With HSE06 hybrid DFT, we obtain for Al$_4$AgCuCo$_4$ (space group Pm) (remark: doubtful: the cell isn't fully relaxed) a volume of 14 Å³/atom. With r2SCAN meta-GGA, we obtain for CdBaF$_4$ (space group Cmc2$_1$) a static dielectric constant of 10. With LAK, we obtain for CuNiRuTa (space group Pmmm) (-0.8% biaxial strain in the (001) plane) a density of states within about 0.2 eV of the Fermi level of 0.207 states/eV per atom and a mean Fermi velocity of 4.024 10⁵ m/s. Calculations on seifertite (SiO2) (space group Pbcn) with r2SCAN meta-GGA yield a lowest optical phonon at the zone centre (negative if imaginary) of 356.4 cm⁻¹, a mean electronic relative permittivity of 3.316 and a long-wavelength refractive index (mean over directions) of 1.821. Experimentally, SiO2 (amorphous) has an electronic permittivity of 2.25 and a refractive index of 1.458 (visible). Calculations on AgRhIr$_2$ (space group Pmm2) with PET-OMat-S (machine-learned potential) yield a volume of 15 Å³/atom. Calculations on TiCoGe (space group P63/mmc) with HSE06 hybrid DFT yield a bulk modulus of 188 GPa. Calculations on SrNa2SiS3Se (space group Cm) with DFT (PBEsol) yield a transverse speed of sound in a polycrystal of 2.409 km/s and an elastic Debye temperature of 282.2 K. Calculations on strontium disulfide (space group Immm) with PBE0-1/3 yield a calculated band gap of 3.0 eV. In experiments on SrS2 (C2/c), the band gap is 2.47 eV (nanostructure, diffuse reflectance). With AM05, we obtain for D022 Pt$_3$V (space group I4/mmm) a net magnetic moment of 0.1 μB/atom. As measured, it has a saturation moment per atom of 0.025 μB (4.2 K, high-field magnetization to 150 kOe). Calculations on PtTa (space group Cmcm) (-1.5% biaxial strain in the (010) plane) with BEEF-vdW yield a density of states within about 0.2 eV of the Fermi level of 1.007 states/eV per atom, a mean Fermi velocity of 3.650 10⁵ m/s, an energy relative to the unstrained cell of 8.187 meV/atom and a mean in-plane stress, positive in tension of -5.079 GPa. Calculations on MoVP$_2$ (space group Imm2) with DFT (PBEsol) (remark: without LO-TO splitting) yield a highest zone-center phonon frequency of 427 cm-1. Calculations on BiLi$_4$K$_2$Sb (space group Pmm2) (-2.25% uniaxial strain along [001], other dimensions held) with MACE-MPA-0 (machine-learned potential) yield an energy relative to the unstrained cell of 0.993 meV/atom and a uniaxial stress, positive in tension of -0.505 GPa. With PET-OMat-S (machine-learned potential), we obtain for Ga$_3$Co$_2$Mn (space group P4/mmm) (-2.4% biaxial strain in the (110) plane) an energy relative to the unstrained cell of 11.06 meV/atom and a mean in-plane stress, positive in tension of -6.195 GPa. Calculations on reidite-type hafnium silicate (+1.2% biaxial strain in the (110) plane) with DFT (PBEsol) (remark: without LO-TO splitting) yield a highest zone-center phonon frequency of 871 cm-1. As measured, unstrained HfSiO4 (I41/amd) has a highest zone-centre phonon of 1018 cm⁻¹ (Raman spectroscopy). With OFR2, we obtain for Ni$_2$ZnCa$_2$ (space group Immm) a calculated band gap of 0.0 eV. Calculations on LiNa$_3$Te$_2$ (space group P$\bar{4}$m2) with HSE06+BSE yield a refractive index at 589 nm with excitons of 2.643.